Simulation summary

Calculations on B substituting for C (next to 6 Ti) in WTi3C4 (space group R-3m) (25% B) with PBEsol yield a density of states within about 0.4 eV of the Fermi level of 0.374 states/eV per atom.
Experiment gives V2O3 (R-3c) a volume of 9.88 Å³/atom (diffraction). Calculations on karelianite (V2O3) with PBEsol yield a volume of 9 Å³/atom.
Calculations on a freestanding sheet of BiSbSe2Te (space group R3m) (1L) with PBE yield an electron affinity of 4.7 eV.
Calculations on a freestanding sheet of ordered W0.5Mo0.5Se0.75S0.25Te with HSE06@PBE yield a calculated band gap of 1.7 eV.
With PBEsol, we obtain for the (110) surface plane of rock-salt CdO (6.7 Å slab) a mean distance to the nearest neighbour of 2.238 Å, a distance between the film's outermost nuclei of 4.808 Å and a shortest distance between two atoms of 2.229 Å.
Calculations on the (010) surface plane of CoAuC2Se2 (space group Pc) (16.9 Å slab) with PBE yield a calculated band gap of 0.0 eV.
With PBE+D3(BJ), we obtain for NbWS3Se (space group C2/m) (remark: doubtful) a density of states within about 0.4 eV of the Fermi level of 0.463 states/eV per atom.
With PBE, we obtain for a neutral vacant Al site (Va_Al) in B2 RuAl (space group Pm-3m) (32-atom supercell) a density of states within about 0.4 eV of the Fermi level of 0.845 states/eV per atom.
With PBE, we obtain for a (100) thin film of SiO2 (~8 Å thick, outermost O replaced by Se) (remark: doubtful) a work function of 3.5 eV.
Calculations on substitutional Cl on the Se site (Cl_Se) (site 5 of 5) in TiSn2SSe5 (space group P3m1) (1 of 20 replaced) with PBE+D3(BJ) yield a lattice constant a of 3.715 Å, a lattice constant c of 17.84 Å, a mean distance from the doped site to its 3 nearest neighbours of 2.753 Å and a change in volume per atom of 0.186 %.
Calculations on RbBSe3 (space group P21/c) with HSE06@PBE yield a calculated band gap of 2.5 eV.
With r2SCAN, we obtain for CuAgCr2Ti2S8 (space group Imm2) a largest spin moment on one atom of 2.999 μB and an energy of mixing from CuCrTiS4 and AgCrTiS4 in the Imma structure of 7.617 meV/atom.
Calculations on the (001) surface plane of C54 TiGe2 (space group Fddd) (6.6 Å slab) with PBE yield a density of states within about 0.2 eV of the Fermi level of 1.046 states/eV per atom.
Calculations on substitutional Fe on the W site (Fe_W) (site 1 of 4) in ordered WSe0.25Te1.75 (space group Pm) (1 of 8 replaced) with optB88-vdW yield a net spin moment of the cell of 2 μB and a largest spin moment on one atom of 2.018 μB.
Calculations on the (001) surface of LiCoAs (space group P4/nmm) (18.2 Å film) with PBEsol yield a density of states within about 0.2 eV of the Fermi level of 0.755 states/eV per atom.
With RPBE, we obtain for the (11-20) surface plane of In5NP2As2 (space group R3m) (6.2 Å slab) an ionization energy of 4.7 eV.